Calculated properties

| Formula | Space group | System | Theory | Remark | Volume [Å³/atom] | measured |
|---|---|---|---|---|---|---|
| TiNb6 | I4/mmm, #139 | - | DFT (r2SCAN) | - | 17.8 | - |
| RbBe4As3 | P4/mmm, #123 | - | CHGNet 0.3.0 (machine-learned potential) | - | 17.9 | - |
| ZrCuAl | Imma | -1.5% uniaxial strain along [010] | DFT (r2SCAN) | - | 16.0 | - |
| Ag4SbBi | F-43m | - | DFT (r2SCAN) | - | 21.2 | - |
| GeBi2Te4 | I-4m2, #119 | - | MACE-MPA-0 (machine-learned potential) | - | 33.9 | GeBi2Te4 (R-3m): volume = 29.61 Å³/atom (diffraction) |
| CaTiH6 | R-3m | - | WC | doubtful: it relaxed to a cell whose proportions differ from the given one's by over 8% | 8.5 | - |
| YPt2B2 | Fddd | - | MACE-MPA-0 (machine-learned potential) | doubtful: it relaxed to a cell whose proportions differ from the given one's by over 8% | 15.5 | - |
| PbS (lead monosulfide) | I4/mmm, #139 | - | PET-OMAD-S (machine-learned potential) | - | 25.7 | PbS (Fm-3m): volume = 25.91 Å³/atom (150 K, diffraction) |
| C7H8S | P2_1, #4 | - | r2SCAN+D3(BJ) | - | 10.2 | - |
| Pt3Mn4 | R3, #146 | at 15 GPa | MACE-MPA-0 (machine-learned potential) | not the ground state | 13.2 | - |
| SrNi3B | Imma, #74 | - | vdW-DF2 | - | 16.1 | - |
| WPtNi2Al4 | R3m, #160 | +0.75% uniaxial strain along [11-20] | DFT (r2SCAN) | - | 13.3 | - |